Calculated properties

Calculations on ReS4Sn (P-6m2, #187) (ε_[1-100] = +1.5%, uniaxial) with PBE+D3(BJ) yield a volume per atom of 20 Å^3/atom.
With DFT-PBEsol, we obtain for HfO10Zr4 (Immm, #71) (at 12 GPa) a volume per atom of 10 Å^3/atom.
Calculations on Ag2C4N4S4Zn (C2/c, #15) with PET-OMat-S (machine-learned potential) yield a volume per atom of 22 Å^3/atom. As measured, it has a volume of 19.50 Å³/atom (178 K, diffraction).
With PET-OMAD-S (machine-learned potential), we obtain for O2Si (P3_121, #152) ((0001) biaxial strain, ε = +3.6%) a volume per atom of 14 Å^3/atom. In the lab, unstrained O2Si (P3221) shows a volume of 12.56 Å³/atom (diffraction).
Calculations on HfO3Pb (P4mm, #99) with MACE-MPA-0 (machine-learned potential) yield a volume per atom of 15 Å^3/atom. As measured, HfO3Pb (Pbam) has a volume of 14.10 Å³/atom (100 K, diffraction).
With DFT (LDA), we obtain for HfSSe (P2_1/m, #11) (ε_[001] = +1.6%, uniaxial) a volume per atom of 22 Å^3/atom.
Calculations on B4N3P (P-43m, #215) with DFT-PBE yield a volume per atom of 7 Å^3/atom.
Calculations on CGeSiSn (P3m1, #156) with PET-MAD-S 1.6 (machine-learned potential) yield a volume per atom of 18 Å^3/atom.
Calculations on CdI2-type HfS2 (ε_[1-100] = -1%, uniaxial) with MACE-MPA-0+D3(BJ) (machine-learned potential) yield a volume per atom of 21 Å^3/atom.
Calculations on O9Sr3Ti2Zr (Cmmm, #65) ((001) biaxial strain, ε = -2.25%) with MACE-MPA-0+D3(BJ) (machine-learned potential) yield a volume per atom of 12 Å^3/atom.
Calculations on Pb2ZrTaO6 (P4/mmm) (at 4 GPa) with DFT-r2SCAN yield a volume per atom of 14 Å^3/atom.
Calculations on KTiPCl (R3m) (-1.5% uniaxial strain along [0001]) with DFT-PBEsol yield a volume per atom of 22 Å^3/atom.
With rigid-ion Morse (force field), we obtain for Sc2SnSiO7 (Cm) (remark: doubtful: it relaxed to a cell whose proportions differ from the given one's by over 8%) a volume per atom of 13 Å^3/atom.
With DFT (LDA), we obtain for AlN2Nb (P-3m1, #164) ((0001) biaxial strain, ε = +2.4%) a volume per atom of 10 Å^3/atom.
Calculations on ScIn3N4 (Pm-3m) with SCAN yield a volume per atom of 12 Å^3/atom.
Calculations on Ge5N8Si (R-3m, #166) with DFT-PBEsol yield a volume per atom of 10 Å^3/atom.
With r2SCAN+D3(BJ), we obtain for Se (Pm-3m) a volume per atom of 22 Å^3/atom. When Se (P21/c) is measured, the volume is 29.25 Å³/atom (150 K, diffraction).
Calculations on NbTa5 (P2/m, #10) ((001) biaxial strain, ε = +0.5%) with DFT-PBEsol yield a volume per atom of 18 Å^3/atom.
With MACE-MPA-0 (machine-learned potential), we obtain for Sn3SiGe4 (Cm) (+1% biaxial strain in the (001) plane) a volume per atom of 28 Å^3/atom.
With SevenNet-l3i5 (machine-learned potential), we obtain for Al2LaO6Y (P-3m1, #164) a volume per atom of 13 Å^3/atom.
With DFT-r2SCAN, we obtain for CoNi2PtSi4 (Pm, #6) (ε_[001] = -1%, uniaxial) a volume per atom of 13 Å^3/atom.
With MACE-MPA-0 (machine-learned potential), we obtain for Pb4PtRh (Cmme, #67) (ε_[100] = +1%, uniaxial) a volume per atom of 24 Å^3/atom.
Calculations on hexagonal NiSe (at 5 GPa) with DFT-r2SCAN yield a volume per atom of 15 Å^3/atom. Experiment gives NiSe (P63/mmc) at ambient pressure a volume of 15.51 Å³/atom (diffraction).
With DFT-PBE, we obtain for Co3P3Ti2Zr (Ima2, #46) a volume per atom of 13 Å^3/atom.
With DFT-r2SCAN, we obtain for AlAsIn4Sb4 (R-3m, #166) a volume per atom of 26 Å^3/atom.
Calculations on GaInSb2 (R-3m, #166) with PET-MAD-S 1.6 (machine-learned potential) yield a volume per atom of 26 Å^3/atom.
Calculations on BiSbSe3 (P21/m) with PBE+D3(BJ) yield a volume per atom of 27 Å^3/atom.
With DFT-PBE, we obtain for Li3Na3P2 (P3m1, #156) a volume per atom of 19 Å^3/atom.
With PET-OMat-S (machine-learned potential), we obtain for CCrNbSi (R3m, #160) ((0001) biaxial strain, ε = -1.6%) a volume per atom of 12 Å^3/atom.
Calculations on CN4Sn2 (Pm, #6) with PET-MAD-S 1.6 (machine-learned potential) yield a volume per atom of 13 Å^3/atom.
With DFT-PBEsol, we obtain for HfO4Ti (Pmn2_1, #31) a volume per atom of 19 Å^3/atom.
Calculations on cubic BaO3Sn (Pm-3m, #221) (ε_[111] = -0.5%, uniaxial) with vdW-DF2 yield a volume per atom of 16 Å^3/atom. In the lab, unstrained BaO3Sn (Pm-3m) shows a volume of 13.87 Å³/atom (diffraction).